Calculated properties

Crystal & Symmetry & Theory & Remark & Result & experiment \\
\hline
rhombohedral Ni$_{3}$TeO$_{6}$ (trinickel tellurate) & R3 & r2SCAN & the magnetic order is undecided & largest atomic moment 1.63 μB; magnetisation 0.00 T; lead of parallel spins over the best other order -18 meV per magnetic atom & ordered moment 1.93 μB (for Ni, taken as equal on the three Ni sites, at 1.5 K, by neutron diffraction, on a powder) \\
AgFe2GaTe4 & I-42m & r²SCAN+rVV10 & - & largest atomic moment 3.27 μB; magnetisation 0.00 T & - \\
tetragonal AlV$_{2}$ & I4/mmm & r2SCAN & - & largest atomic moment 0.68 μB; magnetisation 0.00 T; size of the spin polarisation at Fermi level 0.0 %; lead of parallel spins over the best other order -2 meV per magnetic atom & - \\
VS3 & C2/m & r2SCAN & - & largest atomic moment 0.76 μB; magnetisation 0.08 T; size of the spin polarisation at Fermi level 81 %; lead of parallel spins over the best other order 5.8 meV per magnetic atom & - \\
cubic OsAg$_{13}$O$_{6}$ & Fm$\bar{3}$c & r2SCAN & - & largest atomic moment 0.29 μB; magnetisation 0.03 T; size of the spin polarisation at Fermi level 53 %; lead of parallel spins over the best other order 6 meV per magnetic atom & - \\
Ba8RhBi & R-3 & r2SCAN & - & largest atomic moment 0.09 μB; magnetisation 0.04 T; size of the spin polarisation at Fermi level 25 % & - \\
triclinic CoSb$_{2}$O$_{3}$Br$_{2}$ & P$\bar{1}$ & r²SCAN+rVV10 & - & largest atomic moment 2.48 μB; magnetisation 0.00 T; lead of parallel spins over the best other order -8 meV per magnetic atom & - \\
orthorhombic BeNi$_{2}$Co$_{2}$B$_{4}$ & Immm & r2SCAN & - & largest atomic moment 0.67 μB; magnetisation 0.00 T; size of the spin polarisation at Fermi level 0.0 %; lead of parallel spins over the best other order -5 meV per magnetic atom & - \\
monoclinic Ni$_{2}$FeP$_{2}$ & C2/m & r2SCAN & - & largest atomic moment 2.79 μB; magnetisation 0.00 T; size of the spin polarisation at Fermi level 0.0 %; lead of parallel spins over the best other order -74 meV per magnetic atom & - \\
tetragonal AlTc & P4/mmm & r2SCAN & - & largest atomic moment 0.65 μB; magnetisation 0.00 T; size of the spin polarisation at Fermi level 0.0 %; lead of parallel spins over the best other order -16.3 meV per magnetic atom & - \\
antiperovskite SnFe$_{3}$N & - & PBE & - & largest atomic moment 1.64 μB; magnetisation 1.02 T; size of the spin polarisation at Fermi level 60 %; lead of parallel spins over the best other order 2 meV per magnetic atom & - \\
Cr2SnS4 & P2/m & r²SCAN+rVV10 & - & largest atomic moment 2.86 μB; magnetisation 0.50 T; size of the spin polarisation at Fermi level 74 %; lead of parallel spins over the best other order 9 meV per magnetic atom & - \\
Ba2NbO2F4 & I4/mmm & PBEsol & the magnetic order is undecided & largest atomic moment 0.33 μB; magnetisation 0.06 T; size of the spin polarisation at Fermi level 9 %; lead of parallel spins over the best other order 0.0 meV per magnetic atom & - \\
monoclinic MnNiLi$_{3}$O$_{5}$ & C2/m & r²SCAN+U & - & largest atomic moment 2.61 μB; magnetisation 0.00 T; lead of parallel spins over the best other order -15 meV per magnetic atom & - \\
hexagonal La$_{3}$Ca$_{2}$Ge$_{3}$ & P6$_{3}$/mcm & PBEsol & - & largest atomic moment 0.06 μB; magnetisation 0.03 T; size of the spin polarisation at Fermi level 12 % & - \\
tetragonal PbYbSrH$_{2}$ & I4mm & r2SCAN & the magnetic order is undecided & largest atomic moment 0.31 μB; magnetisation 0.04 T; size of the spin polarisation at Fermi level 87 %; lead of parallel spins over the best other order 1.2 meV per magnetic atom & - \\
cubic NiYb & Pm$\bar{3}$m & r²SCAN+rVV10 & - & largest atomic moment 0.43 μB; magnetisation 0.00 T; size of the spin polarisation at Fermi level 0.0 %; lead of parallel spins over the best other order -23 meV per magnetic atom & - \\
tetragonal MnKSb & P4/nmm & r2SCAN & - & largest atomic moment 4.27 μB; magnetisation 0.00 T; lead of parallel spins over the best other order -272 meV per magnetic atom & ordered moment 4 μB (for Mn, give or take 0.1, at 11 K, by neutron diffraction, on a powder) \\
orthorhombic BeZr & Cmcm & r2SCAN & the magnetic order is undecided & largest atomic moment 0.20 μB; magnetisation 0.00 T; size of the spin polarisation at Fermi level 0.0 %; lead of parallel spins over the best other order -1 meV per magnetic atom & - \\
orthorhombic Mn$_{2}$ThB$_{6}$ & Immm & r2SCAN & - & largest atomic moment 2.00 μB; magnetisation 0.00 T; size of the spin polarisation at Fermi level 0.0 %; lead of parallel spins over the best other order -145 meV per magnetic atom & - \\
hexagonal Pt$_{2}$Ac & P6/mmm & r2SCAN & the magnetic order is undecided & largest atomic moment 0.10 μB; magnetisation 0.04 T; size of the spin polarisation at Fermi level 20 %; lead of parallel spins over the best other order 0.8 meV per magnetic atom & - \\
2H-silver nickel oxide & P6$_{3}$/mmc & r2SCAN & - & largest atomic moment 0.98 μB; magnetisation 0.26 T; size of the spin polarisation at Fermi level 100 %; lead of parallel spins over the best other order 14 meV per magnetic atom & AgNiO2 (2H hexagonal, charge-ordered sqrt3 x sqrt3 cell, P6322): ordered moment 1.522 μB (for Ni, 4 K, neutron powder diffraction) \\
zinc-blende MnSe & F-43m & r2SCAN & - & largest atomic moment 4.25 μB; magnetisation 0.00 T; lead of parallel spins over the best other order -137 meV per magnetic atom & - \\
CuTiSe2 & P3m1 & r2SCAN & the magnetic order is undecided & largest atomic moment 0.86 μB; magnetisation 0.15 T; size of the spin polarisation at Fermi level 100 %; lead of parallel spins over the best other order 2 meV per magnetic atom & - \\
rhombohedral CrTlS$_{2}$ & R3m & r²SCAN+rVV10 & - & largest atomic moment 2.80 μB; magnetisation 0.43 T; lead of parallel spins over the best other order 1 meV per magnetic atom & CrTlS2 (phase not stated): saturation moment per atom 0.497 μB (powder, 3 K) \\
orthorhombic Fe$_{3}$N (triiron nitride) & C222$_{1}$ & r2SCAN & - & largest atomic moment 2.55 μB; magnetisation 0.00 T; size of the spin polarisation at Fermi level 0.0 %; lead of parallel spins over the best other order -28 meV per magnetic atom & Fe3N (P6322): ordered moment 2 μB (powder, for Fe, SQUID magnetometry); Fe3N (ε, P6322): saturation magnetisation 1.407 T (298 K) \\
hexagonal Be$_{3}$Co$_{2}$Sc & P6/mmm & PBEsol & - & largest atomic moment 0.51 μB; magnetisation 0.00 T; size of the spin polarisation at Fermi level 0.0 %; lead of parallel spins over the best other order -6 meV per magnetic atom & - \\
cubic GaTi$_{2}$Li & Fm$\bar{3}$m & r2SCAN & - & largest atomic moment 0.93 μB; magnetisation 0.00 T; size of the spin polarisation at Fermi level 0.0 %; lead of parallel spins over the best other order -27 meV per magnetic atom & - \\
tetragonal MoMg$_{3}$Er$_{4}$ & I4/mmm & r2SCAN & 4f moments left out & largest atomic moment 1.77 μB; magnetisation 0.00 T; size of the spin polarisation at Fermi level 0.0 %; lead of parallel spins over the best other order -10.8 meV per magnetic atom & - \\
pyrochlore Mn$_{2}$Tl$_{2}$O$_{7}$ & - & r²SCAN+U & - & largest atomic moment 2.70 μB; magnetisation 0.57 T; lead of parallel spins over the best other order 19 meV per magnetic atom & ordered moment 2.5 μB (polycrystal, for Mn, 50 K, neutron powder diffraction), saturation magnetisation 0.4 T \\
tetragonal CrMnN$_{2}$ & P4/mmm & r2SCAN & - & largest atomic moment 3.33 μB; magnetisation 0.00 T; size of the spin polarisation at Fermi level 0.0 %; lead of parallel spins over the best other order -133 meV per magnetic atom & - \\
CaFe2As2 & I4/mmm & r2SCAN & - & largest atomic moment 2.80 μB; magnetisation 0.00 T; size of the spin polarisation at Fermi level 0.0 %; lead of parallel spins over the best other order -140 meV per magnetic atom & ordered moment 0.8 μB (for Fe) \\